Relaxed structures from a DFT study of Mo on Sb's site in Sb2Se3 (Pnma)

They can include metastable forms and reference structures, such as a clean host or a free molecule. Learned potentials proposed many of the starting structures, and made any amorphous part.

A periodic cell (MoSb23Se36, charge -3), relaxed in HSE06:
60
Lattice="0 0 -11.609 0 -11.9659 0 -12.0115 0 0" pbc="T T T"
Sb -4.142 -8.971 -11.319
Sb -4.148 -0.909 -11.3
Sb -4.317 -4.923 -11.13
Se -10.505 -9.018 -11.01
Se -10.545 -5.029 -10.958
Se -10.504 -1.003 -10.995
Se -6.698 -9.119 -10.35
Se -6.681 -0.811 -10.357
Se -6.653 -5 -10.089
Sb -11.738 -11.017 -9.644
Sb -11.694 -7.06 -9.601
Sb -11.674 -3.006 -9.617
Se -3.503 -10.919 -9.448
Se -3.541 -7.005 -9.409
Se -3.574 -2.919 -9.391
Se -9.576 -10.992 -8.083
Se -9.526 -7.039 -8.083
Se -9.529 -2.989 -8.072
Sb -5.618 -10.912 -7.796
Sb -5.613 -6.984 -7.752
Sb -5.65 -2.959 -7.71
Se -0.621 -5.002 -7.38
Se -0.648 -9.003 -7.291
Se -0.651 -0.987 -7.294
Se -4.514 -4.982 -6.458
Se -4.484 -0.979 -6.456
Se -4.461 -8.999 -6.444
Sb -10.279 -8.994 -6.281
Sb -10.316 -5.006 -6.255
Sb -10.294 -1.031 -6.26
Sb -1.746 -2.983 -5.353
Sb -1.698 -10.952 -5.331
Sb -1.732 -6.972 -5.334
Se -7.562 -10.963 -5.171
Se -7.57 -7.039 -5.113
Se -7.584 -2.934 -5.128
Se -11.352 -6.965 -4.386
Se -11.353 -3.031 -4.397
Se -11.353 -10.984 -4.316
Sb -6.419 -9.031 -3.78
Sb -6.406 -1.004 -3.816
Sb -6.478 -5.027 -3.741
Se -2.435 -8.93 -3.56
Se -2.446 -4.973 -3.558
Se -2.452 -1.033 -3.572
Se -8.558 -4.966 -2.198
Se -8.442 -9.153 -2.058
Se -8.412 -0.823 -2.053
Sb -0.297 -8.874 -1.883
Sb -0.315 -4.965 -1.871
Sb -0.335 -1.047 -1.905
Se -5.269 -10.948 -1.479
Se -5.398 -6.947 -1.522
Se -5.377 -2.977 -1.492
Se -1.532 -10.957 -0.664
Se -1.591 -6.999 -0.609
Se -1.582 -2.955 -0.599
Mo -7.485 -10.953 -0.393
Sb -7.726 -7.078 -0.389
Sb -7.728 -2.888 -0.4

A periodic cell (MoSb23Se36, charge -3), relaxed in HSE06:
60
Lattice="0 0 -11.609 0 -11.9659 0 -12.0115 0 0" pbc="T T T"
Sb -4.337 -9.459 -11.439
Se -9.975 -0.068 -11.422
Sb -4.234 -1.335 -11.245
Sb -4.374 -5.312 -11.08
Se -10.473 -8.656 -10.898
Se -10.416 -4.836 -10.882
Se -6.75 -9.584 -10.393
Se -6.662 -5.256 -9.957
Se -6.503 -1.03 -9.984
Sb -11.561 -2.755 -9.786
Sb -11.484 -10.735 -9.681
Sb -11.698 -6.733 -9.63
Se -3.365 -11.172 -9.488
Se -3.533 -7.248 -9.447
Se -3.497 -3.255 -9.373
Se -9.545 -2.814 -7.964
Sb -5.471 -11.134 -7.894
Se -9.489 -10.764 -7.941
Se -9.594 -6.814 -7.935
Sb -5.65 -3.28 -7.884
Sb -5.588 -7.21 -7.837
Se -0.68 -8.778 -7.157
Se -0.684 -4.782 -7.204
Se -0.67 -0.78 -7.199
Se -4.45 -1.226 -6.53
Se -4.32 -9.12 -6.449
Se -4.571 -5.219 -6.445
Sb -10.327 -4.73 -6.184
Sb -10.292 -0.807 -6.238
Sb -10.311 -8.725 -6.14
Sb -1.737 -10.629 -5.354
Sb -1.741 -6.637 -5.394
Sb -1.744 -2.663 -5.359
Se -7.4 -11.204 -5.268
Se -7.488 -7.375 -5.116
Se -7.578 -3.292 -5.12
Se -11.389 -2.807 -4.293
Se -11.414 -10.785 -4.204
Se -11.437 -6.806 -4.222
Sb -6.317 -1.314 -3.935
Sb -6.369 -9.324 -3.722
Sb -6.573 -5.327 -3.639
Se -2.513 -8.77 -3.506
Se -2.514 -4.756 -3.522
Se -2.523 -0.832 -3.529
Se -8.526 -0.913 -2.527
Se -8.68 -5.427 -2.194
Sb -0.347 -0.755 -2.092
Se -8.39 -9.546 -2
Sb -0.371 -8.744 -2.038
Sb -0.39 -4.78 -1.97
Se -5.344 -11.348 -1.477
Se -5.408 -7.238 -1.502
Se -5.58 -3.115 -1.451
Se -1.419 -10.811 -0.614
Se -1.511 -6.764 -0.597
Sb -7.791 -7.36 -0.482
Se -1.42 -2.781 -0.542
Sb -7.923 -2.415 -0.53
Mo -7.651 -11.6 -0.355

A periodic cell (MoSb23Se36, charge -3, net moment 2 μB), relaxed in HSE06:
60
Lattice="0 0 -11.609 0 -11.9659 0 -12.0115 0 0" pbc="T T T"
Se -9.972 -0.136 -11.514
Sb -4.306 -9.348 -11.356
Sb -4.19 -1.245 -11.271
Sb -4.347 -5.203 -11.076
Se -10.458 -8.755 -10.888
Se -10.483 -4.88 -10.881
Se -6.736 -9.429 -10.398
Se -6.652 -5.173 -9.971
Se -6.455 -0.892 -10.014
Sb -11.871 -2.936 -9.804
Sb -11.411 -10.923 -9.744
Sb -11.712 -6.83 -9.653
Se -3.351 -11.034 -9.444
Se -3.549 -7.187 -9.428
Se -3.524 -3.185 -9.345
Se -9.686 -2.952 -8.025
Sb -5.47 -11.022 -7.856
Se -9.468 -10.934 -7.949
Se -9.602 -6.912 -7.94
Sb -5.701 -3.201 -7.894
Sb -5.596 -7.126 -7.801
Se -0.668 -8.908 -7.192
Se -0.697 -4.908 -7.17
Se -0.698 -0.875 -7.154
Se -4.465 -1.133 -6.536
Se -4.329 -9.018 -6.394
Se -4.571 -5.127 -6.45
Sb -10.285 -1.016 -6.28
Sb -10.333 -8.861 -6.151
Sb -10.321 -4.877 -6.211
Sb -1.744 -6.727 -5.363
Se -7.401 -11.091 -5.262
Sb -1.754 -10.715 -5.308
Sb -1.748 -2.734 -5.347
Se -7.586 -3.173 -5.153
Se -7.5 -7.25 -5.086
Se -11.414 -2.913 -4.281
Se -11.438 -10.87 -4.17
Se -11.423 -6.944 -4.233
Sb -6.292 -1.19 -4.003
Sb -6.332 -9.197 -3.724
Sb -6.56 -5.205 -3.653
Se -2.508 -8.854 -3.468
Se -2.52 -4.883 -3.505
Se -2.51 -0.903 -3.512
Se -8.49 -0.845 -2.55
Se -8.659 -5.251 -2.181
Sb -0.314 -0.818 -2.073
Se -8.382 -9.418 -2.043
Sb -0.347 -8.857 -2.027
Sb -0.405 -4.909 -1.933
Se -5.205 -11.251 -1.511
Se -5.418 -7.106 -1.514
Se -5.496 -3.009 -1.395
Se -1.44 -10.91 -0.608
Se -1.52 -6.879 -0.563
Se -1.48 -2.918 -0.557
Mo -7.533 -11.394 -0.451
Sb -7.798 -7.206 -0.503
Sb -7.868 -2.292 -0.497

A periodic cell (MoSb23Se36, charge +3), relaxed in DD-RSH-CAM:
60
Lattice="0 0 -11.609 0 -11.9659 0 -12.0115 0 0" pbc="T T T"
Sb -4.285 -4.965 -11.295
Sb -4.153 -8.898 -11.094
Sb -4.161 -1.036 -11.054
Se -10.455 -9.002 -10.978
Se -10.48 -5.035 -11.013
Se -10.476 -1.054 -10.975
Se -6.728 -9.217 -10.45
Se -6.733 -0.733 -10.425
Se -6.67 -5.006 -10.191
Sb -11.635 -10.995 -9.657
Sb -11.616 -7.013 -9.629
Sb -11.635 -3.028 -9.636
Se -3.523 -10.965 -9.286
Se -3.593 -7.033 -9.331
Se -3.62 -2.941 -9.306
Se -9.54 -10.982 -8.01
Se -9.514 -6.984 -8.006
Se -9.532 -3.012 -8.013
Sb -5.736 -10.948 -7.785
Sb -5.771 -6.962 -7.733
Sb -5.809 -3 -7.724
Se -0.67 -8.957 -7.278
Se -0.663 -4.982 -7.258
Se -0.673 -1.006 -7.283
Se -4.531 -4.971 -6.539
Se -4.575 -8.966 -6.381
Se -4.619 -0.978 -6.382
Sb -10.329 -8.993 -6.246
Sb -10.317 -4.998 -6.231
Sb -10.331 -1.014 -6.246
Sb -1.731 -6.96 -5.364
Sb -1.735 -2.972 -5.367
Sb -1.728 -10.946 -5.343
Se -7.632 -10.98 -5.196
Se -7.543 -6.989 -5.089
Se -7.561 -3.009 -5.123
Se -11.389 -10.971 -4.296
Se -11.417 -6.963 -4.27
Se -11.413 -3.009 -4.283
Sb -6.321 -9.017 -3.995
Sb -6.342 -0.986 -4.004
Sb -6.325 -4.986 -3.699
Se -2.505 -8.961 -3.567
Se -2.593 -4.97 -3.581
Se -2.517 -0.977 -3.569
Se -8.495 -4.973 -2.193
Se -8.267 -9.275 -1.999
Sb -0.392 -8.941 -1.971
Sb -0.49 -4.958 -2
Sb -0.402 -0.971 -1.966
Se -8.271 -0.722 -1.972
Se -5.126 -10.984 -1.78
Se -5.296 -6.955 -1.484
Se -5.318 -3.01 -1.482
Mo -7.089 -10.967 -0.681
Se -1.527 -10.929 -0.592
Se -1.578 -6.976 -0.579
Se -1.591 -2.918 -0.578
Sb -7.676 -6.976 -0.427
Sb -7.687 -2.991 -0.416

A periodic cell (MoSb23Se36, charge +2, net moment 1 μB), relaxed in DD-RSH-CAM:
60
Lattice="0 0 -11.609 0 -11.9659 0 -12.0115 0 0" pbc="T T T"
Sb -4.328 -4.964 -11.264
Sb -4.152 -8.899 -11.09
Sb -4.163 -1.034 -11.056
Se -10.446 -9.002 -10.971
Se -10.486 -5.027 -10.998
Se -10.472 -1.059 -10.966
Se -6.696 -9.21 -10.41
Se -6.704 -0.751 -10.39
Se -6.647 -4.997 -10.1
Sb -11.634 -10.998 -9.655
Sb -11.631 -7.015 -9.643
Sb -11.659 -3.031 -9.646
Se -3.483 -10.962 -9.295
Se -3.545 -7.045 -9.329
Se -3.576 -2.924 -9.307
Se -9.536 -10.984 -8.014
Se -9.522 -6.987 -8.019
Se -9.543 -3.012 -8.025
Sb -5.688 -10.946 -7.786
Sb -5.738 -6.946 -7.774
Sb -5.774 -3.01 -7.762
Se -0.668 -8.962 -7.277
Se -0.664 -4.985 -7.259
Se -0.671 -1 -7.28
Se -4.523 -4.968 -6.539
Se -4.552 -8.95 -6.383
Se -4.593 -0.986 -6.384
Sb -10.322 -8.995 -6.25
Sb -10.309 -5 -6.247
Sb -10.324 -1.02 -6.248
Sb -1.733 -6.965 -5.361
Sb -1.735 -2.973 -5.364
Sb -1.73 -10.95 -5.35
Se -7.607 -10.989 -5.213
Se -7.549 -6.997 -5.12
Se -7.569 -3.007 -5.141
Se -11.387 -10.971 -4.304
Se -11.41 -6.963 -4.282
Se -11.404 -3.01 -4.296
Sb -6.337 -9.011 -3.991
Sb -6.35 -0.997 -3.997
Sb -6.388 -4.989 -3.69
Se -2.491 -8.963 -3.56
Se -2.574 -4.97 -3.576
Se -2.498 -0.98 -3.564
Se -8.537 -4.979 -2.204
Se -8.277 -9.25 -2.015
Sb -0.36 -8.941 -1.99
Sb -0.46 -4.958 -2.002
Sb -0.371 -0.97 -1.977
Se -8.292 -0.736 -1.995
Se -5.093 -10.976 -1.822
Se -5.333 -6.951 -1.457
Se -5.353 -3.017 -1.46
Mo -7.038 -10.973 -0.679
Se -1.499 -10.928 -0.61
Se -1.554 -6.977 -0.599
Se -1.57 -2.92 -0.597
Sb -7.725 -7.035 -0.417
Sb -7.741 -2.947 -0.422

A periodic cell (MoSb23Se36, charge +1, net moment 2 μB), relaxed in DD-RSH-CAM:
60
Lattice="0 0 -11.609 0 -11.9659 0 -12.0115 0 0" pbc="T T T"
Sb -4.332 -4.946 -11.226
Sb -4.171 -0.985 -11.2
Sb -4.284 -8.93 -11.11
Se -10.442 -9.055 -10.978
Se -10.485 -5.052 -10.978
Se -10.477 -1.072 -10.95
Se -6.652 -0.795 -10.377
Se -6.778 -9.144 -10.332
Se -6.659 -4.959 -10.106
Sb -11.642 -11.025 -9.629
Sb -11.619 -7.048 -9.633
Sb -11.657 -3.056 -9.61
Se -3.499 -10.956 -9.37
Se -3.566 -7.024 -9.39
Se -3.564 -2.912 -9.363
Se -9.527 -11.005 -8.014
Se -9.508 -7.018 -8.024
Se -9.527 -3.033 -8.025
Sb -5.649 -10.93 -7.765
Sb -5.706 -2.977 -7.787
Sb -5.714 -6.953 -7.744
Se -0.645 -8.99 -7.271
Se -0.643 -5.014 -7.28
Se -0.65 -1.022 -7.285
Se -4.507 -4.955 -6.519
Se -4.483 -8.934 -6.448
Se -4.553 -0.965 -6.375
Sb -10.294 -9.016 -6.238
Sb -10.292 -5.032 -6.243
Sb -10.301 -1.044 -6.241
Sb -1.725 -6.99 -5.357
Sb -1.724 -10.967 -5.349
Sb -1.728 -2.989 -5.349
Se -7.562 -10.936 -5.187
Se -7.534 -6.977 -5.159
Se -7.574 -2.954 -5.132
Se -11.374 -10.994 -4.31
Se -11.387 -6.992 -4.301
Se -11.382 -3.031 -4.311
Sb -6.419 -0.949 -3.876
Sb -6.351 -8.961 -3.839
Sb -6.424 -4.969 -3.737
Se -2.479 -8.984 -3.563
Se -2.531 -4.992 -3.569
Se -2.477 -1.002 -3.559
Se -8.561 -4.96 -2.228
Se -8.374 -9.126 -2.109
Sb -0.34 -8.96 -1.992
Sb -0.409 -4.982 -1.985
Sb -0.342 -0.991 -1.975
Se -8.414 -0.753 -2.016
Se -5.229 -10.969 -1.649
Se -5.385 -6.933 -1.479
Se -5.38 -2.984 -1.493
Se -1.484 -10.951 -0.624
Se -1.538 -6.993 -0.618
Se -1.541 -2.958 -0.616
Mo -7.32 -10.934 -0.548
Sb -7.78 -6.982 -0.465
Sb -7.736 -2.907 -0.398

A periodic cell (MoSb23Se36, net moment 3 μB), relaxed in DD-RSH-CAM:
60
Lattice="0 0 -11.609 0 -11.9659 0 -12.0115 0 0" pbc="T T T"
Sb -4.248 -8.948 -11.284
Sb -4.262 -0.913 -11.272
Sb -4.304 -4.924 -11.164
Se -10.433 -9.087 -10.965
Se -10.492 -5.056 -10.957
Se -10.483 -1.066 -10.948
Se -6.681 -9.076 -10.322
Se -6.696 -0.802 -10.316
Se -6.651 -4.96 -10.098
Sb -11.652 -11.037 -9.611
Sb -11.618 -7.063 -9.614
Sb -11.666 -3.064 -9.602
Se -3.497 -10.926 -9.439
Se -3.53 -6.995 -9.417
Se -3.562 -2.901 -9.397
Se -9.524 -11.018 -8.015
Se -9.5 -7.035 -8.024
Se -9.527 -3.038 -8.029
Sb -5.598 -10.912 -7.793
Sb -5.632 -6.936 -7.811
Sb -5.664 -2.943 -7.777
Se -0.632 -9.001 -7.266
Se -0.629 -5.03 -7.299
Se -0.639 -1.03 -7.272
Se -4.522 -4.931 -6.471
Se -4.464 -8.922 -6.441
Se -4.478 -0.937 -6.444
Sb -10.275 -9.037 -6.228
Sb -10.279 -5.044 -6.245
Sb -10.28 -1.062 -6.231
Sb -1.723 -10.979 -5.36
Sb -1.731 -7.003 -5.355
Sb -1.733 -2.998 -5.355
Se -7.537 -10.96 -5.168
Se -7.562 -7.001 -5.141
Se -7.577 -2.937 -5.141
Se -11.372 -11.003 -4.311
Se -11.382 -7.002 -4.314
Se -11.378 -3.04 -4.328
Sb -6.402 -8.982 -3.779
Sb -6.474 -4.974 -3.767
Sb -6.409 -0.966 -3.775
Se -2.471 -8.99 -3.562
Se -2.51 -5.001 -3.566
Se -2.472 -1.015 -3.567
Se -8.583 -4.948 -2.214
Se -8.449 -9.106 -2.088
Se -8.452 -0.797 -2.061
Sb -0.322 -8.965 -2.004
Sb -0.379 -4.982 -1.985
Sb -0.332 -1 -1.984
Se -5.296 -10.935 -1.548
Se -5.4 -6.919 -1.503
Se -5.405 -2.979 -1.493
Se -1.476 -10.959 -0.642
Se -1.513 -6.988 -0.633
Se -1.534 -2.969 -0.633
Mo -7.511 -10.92 -0.421
Sb -7.757 -7.002 -0.429
Sb -7.765 -2.904 -0.426

A periodic cell (MoSb23Se36, charge -1, net moment 2 μB), relaxed in DD-RSH-CAM:
60
Lattice="0 0 -11.609 0 -11.9659 0 -12.0115 0 0" pbc="T T T"
Sb -4.253 -8.977 -11.308
Sb -4.17 -0.948 -11.282
Sb -4.306 -4.944 -11.172
Se -10.463 -9.068 -10.969
Se -10.519 -5.038 -10.966
Se -10.493 -1.04 -10.992
Se -6.692 -9.085 -10.314
Se -6.684 -0.801 -10.326
Se -6.65 -4.978 -10.09
Sb -11.709 -11.03 -9.597
Sb -11.64 -7.047 -9.605
Sb -11.7 -3.025 -9.625
Se -3.48 -10.942 -9.448
Se -3.533 -7.009 -9.424
Se -3.559 -2.914 -9.396
Se -9.487 -7.03 -8.054
Se -9.536 -3.01 -8.056
Se -9.546 -11.022 -8.048
Sb -5.597 -10.926 -7.811
Sb -5.627 -6.947 -7.811
Sb -5.684 -2.956 -7.786
Se -0.629 -8.999 -7.297
Se -0.62 -5.012 -7.335
Se -0.653 -1.021 -7.263
Se -4.528 -4.939 -6.476
Se -4.491 -0.952 -6.451
Se -4.462 -8.943 -6.448
Sb -10.277 -5.035 -6.272
Sb -10.282 -1.048 -6.251
Sb -10.277 -9.012 -6.242
Sb -1.727 -6.988 -5.354
Sb -1.716 -10.968 -5.335
Sb -1.729 -2.984 -5.316
Se -7.542 -10.979 -5.17
Se -7.57 -7.017 -5.141
Se -7.572 -2.947 -5.135
Se -11.357 -10.977 -4.312
Se -11.361 -6.99 -4.349
Se -11.358 -3.041 -4.331
Sb -6.419 -9.001 -3.776
Sb -6.394 -0.987 -3.782
Sb -6.487 -4.993 -3.744
Se -2.457 -8.951 -3.554
Se -2.467 -1.007 -3.556
Se -2.478 -5.005 -3.544
Se -8.591 -4.957 -2.195
Se -8.463 -9.119 -2.082
Se -8.444 -0.811 -2.055
Sb -0.293 -8.923 -1.973
Sb -0.325 -5.013 -1.958
Sb -0.314 -0.995 -1.921
Se -5.296 -10.952 -1.523
Se -5.403 -6.934 -1.504
Se -5.393 -2.984 -1.497
Se -1.499 -10.949 -0.642
Se -1.529 -6.986 -0.616
Se -1.551 -2.935 -0.607
Mo -7.516 -10.938 -0.403
Sb -7.778 -7.019 -0.426
Sb -7.753 -2.869 -0.387

A periodic cell (MoSb23Se36, charge -2, net moment 1 μB), relaxed in DD-RSH-CAM:
60
Lattice="0 0 -11.609 0 -11.9659 0 -12.0115 0 0" pbc="T T T"
Sb -4.123 -8.976 -11.301
Sb -4.145 -0.911 -11.284
Sb -4.313 -4.928 -11.18
Se -10.474 -9.067 -11.02
Se -10.539 -5.056 -10.967
Se -10.523 -1.053 -11.002
Se -6.675 -9.09 -10.309
Se -6.682 -0.796 -10.312
Se -6.648 -4.969 -10.09
Sb -11.741 -11.014 -9.642
Sb -11.691 -7.076 -9.602
Sb -11.704 -3.045 -9.62
Se -3.483 -10.925 -9.447
Se -3.512 -6.994 -9.421
Se -3.562 -2.909 -9.401
Se -9.568 -11.015 -8.08
Se -9.51 -7.065 -8.086
Se -9.526 -3.025 -8.084
Sb -5.66 -10.914 -7.83
Sb -5.633 -6.948 -7.825
Sb -5.681 -2.948 -7.775
Se -0.618 -5.048 -7.375
Se -0.642 -9.014 -7.283
Se -0.654 -1.019 -7.305
Se -4.484 -8.948 -6.465
Se -4.52 -4.943 -6.488
Se -4.498 -0.938 -6.473
Sb -10.274 -9.026 -6.259
Sb -10.284 -5.043 -6.284
Sb -10.285 -1.062 -6.278
Sb -1.731 -3.004 -5.354
Sb -1.71 -10.987 -5.332
Sb -1.727 -7.008 -5.331
Se -7.544 -10.971 -5.175
Se -7.573 -7.015 -5.139
Se -7.573 -2.926 -5.133
Se -11.352 -6.989 -4.359
Se -11.347 -3.054 -4.396
Se -11.348 -11.009 -4.326
Sb -6.423 -8.999 -3.779
Sb -6.404 -0.986 -3.766
Sb -6.494 -4.998 -3.72
Se -2.461 -8.975 -3.557
Se -2.468 -4.993 -3.555
Se -2.453 -1.049 -3.571
Se -8.592 -4.95 -2.183
Se -8.457 -9.126 -2.063
Se -8.446 -0.796 -2.042
Sb -0.299 -8.926 -1.925
Sb -0.319 -4.974 -1.926
Sb -0.303 -1.067 -1.915
Se -5.286 -10.938 -1.491
Se -5.397 -6.924 -1.519
Se -5.397 -2.97 -1.504
Se -1.52 -10.942 -0.649
Se -1.553 -6.991 -0.624
Se -1.591 -2.962 -0.599
Mo -7.506 -10.924 -0.37
Sb -7.74 -7.055 -0.394
Sb -7.755 -2.86 -0.387

A periodic cell (MoSb23Se36, charge -3), relaxed in DD-RSH-CAM:
60
Lattice="0 0 -11.609 0 -11.9659 0 -12.0115 0 0" pbc="T T T"
Sb -4.101 -8.996 -11.362
Sb -4.101 -0.924 -11.309
Sb -4.348 -4.946 -11.132
Se -10.525 -9.038 -10.965
Se -10.512 -1.036 -10.967
Se -10.533 -5.041 -10.942
Se -6.73 -9.156 -10.462
Se -6.679 -0.738 -10.402
Se -6.703 -5.009 -10.121
Sb -11.717 -11.015 -9.591
Sb -11.718 -7.048 -9.576
Sb -11.715 -3.022 -9.627
Se -3.476 -10.899 -9.458
Se -3.591 -7.036 -9.415
Se -3.591 -2.933 -9.398
Se -9.547 -10.99 -8.069
Se -9.523 -7.012 -8.068
Se -9.548 -2.994 -8.062
Sb -5.577 -10.867 -7.769
Sb -5.635 -7.072 -7.709
Sb -5.662 -2.973 -7.665
Se -0.625 -8.995 -7.292
Se -0.635 -5.019 -7.326
Se -0.657 -0.998 -7.292
Se -4.464 -0.992 -6.451
Se -4.413 -8.991 -6.398
Se -4.534 -4.978 -6.441
Sb -10.244 -8.971 -6.273
Sb -10.295 -1.024 -6.25
Sb -10.299 -4.982 -6.242
Sb -1.8 -2.991 -5.351
Sb -1.73 -10.969 -5.331
Sb -1.731 -6.977 -5.333
Se -7.556 -10.977 -5.191
Se -7.589 -7.064 -5.103
Se -7.591 -2.935 -5.123
Se -11.35 -6.972 -4.357
Se -11.367 -3.004 -4.371
Se -11.365 -10.975 -4.306
Sb -6.441 -4.997 -3.799
Sb -6.391 -0.997 -3.809
Sb -6.457 -9.044 -3.745
Se -2.452 -4.973 -3.55
Se -2.463 -1.021 -3.569
Se -2.451 -8.956 -3.546
Se -8.547 -4.931 -2.213
Se -8.481 -9.21 -2.039
Sb -0.259 -4.947 -1.951
Sb -0.278 -1.004 -1.975
Se -8.416 -0.775 -2.043
Sb -0.288 -8.912 -1.938
Se -5.384 -6.958 -1.546
Se -5.37 -2.983 -1.486
Se -5.326 -10.966 -1.389
Se -1.501 -10.943 -0.69
Se -1.536 -6.923 -0.673
Se -1.541 -2.952 -0.646
Sb -7.731 -7.048 -0.456
Sb -7.731 -2.863 -0.419
Mo -7.507 -10.954 -0.32

A periodic cell (MoSb23Se36, charge -3), relaxed in DD-RSH-CAM:
60
Lattice="0 0 -11.609 0 -11.9659 0 -12.0115 0 0" pbc="T T T"
Sb -4.14 -8.977 -11.318
Sb -4.144 -0.922 -11.298
Sb -4.307 -4.937 -11.141
Se -10.49 -9.016 -11.015
Se -10.541 -5.035 -10.964
Se -10.49 -1.013 -10.999
Se -6.7 -9.116 -10.343
Se -6.685 -0.814 -10.337
Se -6.657 -5.003 -10.093
Sb -11.743 -11.012 -9.639
Sb -11.71 -7.064 -9.603
Sb -11.69 -3 -9.637
Se -3.502 -10.924 -9.447
Se -3.531 -7.006 -9.405
Se -3.572 -2.928 -9.389
Se -9.564 -10.994 -8.083
Se -9.521 -7.034 -8.083
Se -9.526 -2.986 -8.076
Sb -5.63 -10.91 -7.792
Sb -5.619 -6.985 -7.75
Sb -5.658 -2.966 -7.707
Se -0.633 -5.008 -7.369
Se -0.644 -9.009 -7.295
Se -0.658 -0.982 -7.291
Se -4.454 -8.991 -6.439
Se -4.518 -4.975 -6.443
Se -4.482 -0.983 -6.449
Sb -10.266 -8.989 -6.279
Sb -10.306 -4.994 -6.264
Sb -10.293 -1.029 -6.258
Sb -1.763 -2.987 -5.351
Sb -1.705 -10.958 -5.317
Sb -1.741 -6.981 -5.337
Se -7.559 -10.967 -5.181
Se -7.563 -7.033 -5.131
Se -7.583 -2.937 -5.143
Se -11.355 -6.966 -4.382
Se -11.361 -3.029 -4.386
Se -11.349 -10.985 -4.303
Sb -6.416 -9.021 -3.781
Sb -6.4 -1.01 -3.817
Sb -6.458 -5.021 -3.748
Se -2.454 -4.976 -3.55
Se -2.462 -1.033 -3.557
Se -2.454 -8.935 -3.543
Se -8.558 -4.961 -2.2
Se -8.448 -9.149 -2.067
Se -8.425 -0.826 -2.066
Sb -0.282 -8.877 -1.897
Sb -0.296 -4.966 -1.882
Sb -0.308 -1.04 -1.92
Se -5.28 -10.953 -1.491
Se -5.403 -6.946 -1.532
Se -5.375 -2.98 -1.492
Se -1.517 -10.936 -0.65
Se -1.579 -6.987 -0.604
Se -1.572 -2.949 -0.595
Mo -7.506 -10.958 -0.386
Sb -7.741 -7.065 -0.391
Sb -7.743 -2.886 -0.401

A periodic cell (MoSb23Se36, charge -3), relaxed in DD-RSH-CAM:
60
Lattice="0 0 -11.609 0 -11.9659 0 -12.0115 0 0" pbc="T T T"
Sb -4.35 -9.456 -11.437
Se -9.994 -0.121 -11.388
Sb -4.21 -1.34 -11.235
Sb -4.411 -5.342 -11.104
Se -10.489 -8.64 -10.913
Se -10.406 -4.815 -10.878
Se -6.774 -9.623 -10.39
Se -6.695 -5.275 -9.951
Se -6.501 -1.06 -9.981
Sb -11.528 -2.721 -9.779
Sb -11.516 -10.716 -9.693
Sb -11.718 -6.708 -9.631
Se -3.365 -11.196 -9.491
Se -3.561 -7.313 -9.48
Se -3.492 -3.291 -9.391
Se -9.501 -2.766 -7.968
Sb -5.477 -11.168 -7.879
Se -9.499 -10.719 -7.95
Se -9.588 -6.78 -7.949
Sb -5.651 -3.309 -7.889
Sb -5.615 -7.238 -7.841
Se -0.69 -8.731 -7.168
Se -0.677 -4.736 -7.235
Se -0.666 -0.739 -7.204
Se -4.563 -5.259 -6.455
Se -4.443 -1.258 -6.525
Se -4.32 -9.141 -6.446
Sb -10.305 -8.69 -6.152
Sb -10.319 -4.699 -6.196
Sb -10.282 -0.764 -6.235
Sb -1.726 -10.607 -5.358
Sb -1.735 -6.639 -5.398
Sb -1.734 -2.647 -5.357
Se -7.4 -11.243 -5.263
Se -7.494 -7.409 -5.118
Se -7.576 -3.326 -5.119
Se -11.372 -2.768 -4.288
Se -11.39 -10.741 -4.208
Se -11.422 -6.747 -4.224
Sb -6.308 -1.344 -3.902
Sb -6.374 -9.36 -3.699
Sb -6.587 -5.35 -3.631
Se -2.515 -8.723 -3.512
Se -2.504 -4.718 -3.521
Se -2.507 -0.791 -3.531
Se -8.539 -0.962 -2.506
Se -8.698 -5.468 -2.187
Sb -0.312 -0.709 -2.1
Se -8.416 -9.596 -1.984
Sb -0.357 -8.692 -2.044
Sb -0.362 -4.735 -1.989
Se -5.372 -11.38 -1.484
Se -5.426 -7.278 -1.498
Se -5.577 -3.164 -1.451
Se -1.409 -10.762 -0.623
Se -1.501 -6.713 -0.593
Sb -7.819 -7.41 -0.461
Se -1.374 -2.727 -0.537
Sb -7.915 -2.463 -0.504
Mo -7.667 -11.643 -0.341

A periodic cell (MoSb23Se36, charge -3), relaxed in DD-RSH-CAM:
60
Lattice="0 0 -11.609 0 -11.9659 0 -12.0115 0 0" pbc="T T T"
Sb -4.351 -9.423 -11.424
Se -10.062 -0.274 -11.302
Sb -4.197 -1.322 -11.232
Sb -4.4 -5.317 -11.117
Se -10.468 -8.703 -10.93
Se -10.419 -4.858 -10.903
Se -6.777 -9.566 -10.387
Se -6.505 -1.043 -9.973
Se -6.678 -5.28 -9.947
Sb -11.603 -10.75 -9.667
Sb -11.701 -6.77 -9.65
Sb -11.575 -2.804 -9.75
Se -3.358 -11.177 -9.492
Se -3.555 -7.296 -9.483
Se -3.496 -3.282 -9.384
Se -9.544 -10.743 -7.967
Se -9.57 -6.796 -7.972
Se -9.512 -2.777 -7.971
Sb -5.48 -11.155 -7.882
Sb -5.658 -3.292 -7.882
Sb -5.597 -7.229 -7.82
Se -0.678 -8.765 -7.19
Se -0.679 -4.753 -7.244
Se -0.685 -0.76 -7.206
Se -4.543 -5.244 -6.464
Se -4.455 -1.239 -6.513
Se -4.311 -9.131 -6.417
Sb -10.288 -8.698 -6.17
Sb -10.325 -4.728 -6.204
Sb -10.299 -0.768 -6.236
Sb -1.745 -6.677 -5.39
Se -7.403 -11.228 -5.279
Sb -1.732 -10.621 -5.344
Sb -1.74 -2.661 -5.329
Se -7.49 -7.381 -5.128
Se -7.562 -3.301 -5.135
Se -11.373 -2.791 -4.285
Se -11.389 -10.737 -4.204
Se -11.416 -6.747 -4.244
Sb -6.292 -1.324 -3.932
Sb -6.376 -9.34 -3.722
Sb -6.562 -5.329 -3.64
Se -2.501 -8.714 -3.506
Se -2.514 -4.743 -3.509
Se -2.488 -0.801 -3.514
Se -8.534 -0.936 -2.508
Se -8.685 -5.414 -2.207
Se -8.429 -9.548 -2.001
Sb -0.335 -8.705 -2.013
Sb -0.362 -4.77 -1.996
Sb -0.277 -0.717 -2.049
Se -5.32 -11.364 -1.493
Se -5.42 -7.258 -1.516
Se -5.562 -3.133 -1.457
Se -1.433 -10.753 -0.621
Se -1.507 -6.735 -0.581
Sb -7.835 -7.363 -0.479
Se -1.383 -2.717 -0.532
Sb -7.92 -2.432 -0.498
Mo -7.636 -11.556 -0.376
